HSE06 run on RbMgH2F (space group P4/mmm) finished: cell volume per atom = 13.7 A^3/atom
HSE06+D3(BJ) run on BiSbTe3 (space group P2/m), at 1.5 GPa finished: cell volume per atom = 30.4 A^3/atom
vdW-DF-cx run on Sr2AlNbO6 (space group Fm-3m) finished: cell volume per atom = 11.9 A^3/atom
LDA run on Zn2GeO4 (space group Imma) finished: cell volume per atom = 10.2 A^3/atom [observed: Zn2GeO4 (R-3): volume 13.41 Å³/atom (diffraction)]
r2SCAN run on delafossite ScCuO₂ (space group No. 166), -0.8% uniaxial strain along [1-100] finished: cell volume per atom = 12.7 A^3/atom [observed: unstrained ScCuO2 (R-3m): volume 12.75 Å³/atom (diffraction)]
r2SCAN+D3(BJ) run on GaAlSe₂ (gallium aluminum selenide) (space group No. 187) finished: cell volume per atom = 24.7 A^3/atom
MACE-MPA-0 (machine-learned potential) run on BaSr3Sn4O12 (space group P4/mmm) finished: cell volume per atom = 14.1 A^3/atom
r2SCAN run on HfTaNi₂Ge₄ (hafnium tantalum nickel germanide) (space group No. 99) finished: cell volume per atom = 15.2 A^3/atom
r2SCAN run on GeSi7C2 (space group R3m), at 6 GPa finished: cell volume per atom = 15.6 A^3/atom
r2SCAN run on NbVN₂ (niobium vanadium nitride) (space group No. 156) finished: cell volume per atom = 11.8 A^3/atom
PBEsol run on Mg₂CaBN₃ (space group No. 194), -1.5% biaxial strain in the (0001) plane finished: cell volume per atom = 13.8 A^3/atom
PBEsol run on RhInO₄ (rhodium indium oxide) (space group No. 14) finished: cell volume per atom = 11.5 A^3/atom
rVV10 run on Zn₂SCl₂ (space group No. 164) finished: cell volume per atom = 19.8 A^3/atom
PBEsol run on Na₄BrF₃ (space group No. 221) finished: cell volume per atom = 17.0 A^3/atom
r2SCAN run on Zr₃HfO₈ (zirconium hafnium oxide) (space group No. 121) finished: cell volume per atom = 11.2 A^3/atom
r2SCAN run on manganese disilicide (space group No. 140) finished: cell volume per atom = 12.3 A^3/atom